Formula, Symmetry, Case, Functional, Remark, Result, expt.
Ag1 Ir1 Mo4 Pt2, #25, +0.75% biaxial strain in the (001) plane, DFT (LDA), -, average volume per atom 14.9 Å^3/atom, -
zirconium(IV) silicate, #65, -, PBE0, -, calculated smallest direct gap 3.795 eV, -
WVS2Te2, -, "sheet, on the lattice of WMoS2Te2", DFT (LDA), -, net spin moment 0.00 Bohr magnetons per atom, -
Ga1 Mg1 Ni4, #187, at 10 GPa, DFT-PBEsol, -, average volume per atom 11.1 Å^3/atom, -
ordered MgSn₀.₅Si₀.₅N₂, #82, -, vdW-DF-cx, -, effective mass of electrons 0.26 m0, -
calcium metastannate, #148, -0.5% uniaxial strain along [0001], DFT-PBEsol, -, static dielectric constant 10.7, unstrained CaSnO3 (Pnma): static permittivity = 14 (ceramic)
Al2 Co1 Cu1, #123, -, SevenNet-l3i5 (machine-learned potential), doubtful: it relaxed to a cell whose proportions differ from the given one's by over 8%, incompressibility 152 GPa, -
S1 Te1 Ti1, #187, -, DFT-PBEsol, -, net spin moment 0.00 Bohr magnetons per atom, -
TiSnS2Se2, -, "sheet, -0.5% biaxial strain in its plane", DFT (LDA), -, average nearest-neighbor distance ⟨dNN⟩ 2.475 Å; z_max − z_min of the atomic positions 3.176 Å; minimum first-shell distance around Se 2.539 Å; largest Se–ligand distance in the first coordination shell 2.700 Å, -
BaSrMoWO8, I-4, on the lattice of BaCaMoWO8, DFT-PBEsol, -, average nearest-neighbor distance ⟨dNN⟩ 1.907 Å; mean distance between the strontium site and the 8 closest atoms 2.567 Å, -
tetragonal silicon(IV) sulfide, -, -1.5% uniaxial strain along [100], DFT-PBEsol, -, minimum optical phonon frequency ω_min at the Γ point (imaginary modes negative) 114.8 cm^-1, -
silver orthothioarsenite, #161, -2.4% biaxial strain in the (0001) plane, DFT (r2SCAN), -, lattice parameter a 10.46 Å; c 9.562 Å; crystallographic density Dx 5.441 g/cc; average nearest-neighbor distance ⟨dNN⟩ 2.343 Å; minimum first-shell distance around Ag 2.427 Å; largest Ag–ligand distance in the first coordination shell 2.434 Å, "unstrained Ag3AsS3 (R3c): a = 10.825, c = 8.704 Å (300 K, diffraction), density = 5.53 g/cm³"
Ba1 F6 Ga1 Li1, #163, -, SevenNet-0+D3(BJ) (machine-learned potential), without LO-TO splitting, ω_max(Γ) 530 cm^-1, -
CsRbCl2, P4/mmm, +1% biaxial strain in the (001) plane, PW91, -, calculated E_gap 4.80 eV, -
O9 Se1 Te2, #164, at 8 GPa, DFT-PBE, doubtful, electronic density of states near the Fermi level (within about 0.4 eV) 0.288 states/eV per atom, -
Hf3 Nb1 O8, #115, -, CHGNet 0.3.0 (machine-learned potential), -, minimum optical phonon frequency ω_min at the Γ point (imaginary modes negative) -42.32 cm^-1, -